PtCoNi2B2 (space group Fmm2) | MACE-MPA-0 (machine-learned potential) | heat of formation -0.2 eV/atom
ZrTi3O8 (space group Cm), -2% biaxial strain in the (100) plane | revPBE (remark: doubtful) | me* 1.80 mₑ
Sb2SeTe2, 2D sheet, +4.8% biaxial strain in its plane | PBE | ⟨dNN⟩ 3.058 Å | distance between the outermost atomic planes 6.758 Å | shortest Se nearest-neighbour distance 3.085 Å | longest Se–neighbour distance in the first coordination sphere 3.085 Å
MgHgH3F (space group Amm2) | PBE+D3(BJ) | heat of formation -0.5 eV/atom
ScV3As5 (space group P-62m) | PBEsol | unit-cell parameter a 7.945 Å | lattice parameter c 3.745 Å | density 4.643 g/cm^3 | ⟨dNN⟩ 2.379 Å | shortest Sc nearest-neighbour distance 2.672 Å | longest Sc–neighbour distance in the first coordination sphere 2.672 Å
NiAs-type MoN (space group P63/mmc) | PBE (remark: doubtful: the k-mesh, or the interpolation on it, may be too coarse) | density of electronic states g(E) within roughly 0.2 eV on either side of the Fermi level 0.469 states/eV per atom
NbMo (space group Cmmm), +3.6% shear strain between [010] and [001] | RPBE | calculated energy band gap 0.0 eV
BiSb3S3Te3, sheet, +1.5% biaxial strain in its plane | HSE06 (remark: doubtful) | ionization potential 5.4 eV
MoSSe (space group P63mc), +2.4% biaxial strain in the (0001) plane, other dimensions held | rev-vdW-DF2 | lowest Γ-point phonon frequency excluding acoustic modes (imaginary reported as negative) 24.70 1/cm
TaWCo (space group P3m1), on the lattice of TaWMo | PBEsol | density of electronic states g(E) within roughly 0.2 eV on either side of the Fermi level 1.553 states/eV per atom | ⟨vF⟩ 1.966 10⁵ m/s | spin polarization around the Fermi energy 10.70 % | maximum local spin moment 0.847 μB
TaTi2Al6 (space group C222), at 5 GPa | EAM (force field) | volume per atom 17 Å3/atom
Zn3S2Se (space group Cc) | HSE06@PBE | calculated energy band gap 3.1 eV
Pb2ZrTiO6 (space group P4mm) | PBE | heat of formation -2.4 eV/atom
NaLiS2 (space group P63/mmc) | SevenNet-l3i5+D3(BJ) (machine-learned potential) (remark: without LO-TO splitting) | highest-frequency Γ mode without LO–TO splitting 483 1/cm
Cu2InAlTe4 (space group I-4) | PBE0 | calculated direct gap Eg,dir 2.050 eV
MnPS3 (space group C2/m) | LDA (remark: not the ground state) | maximum local spin moment 4.316 μB [experiment: ordered moment 4.43 μB (monoclinic layered, antiferromagnetic, for Mn, neutron powder diffraction)]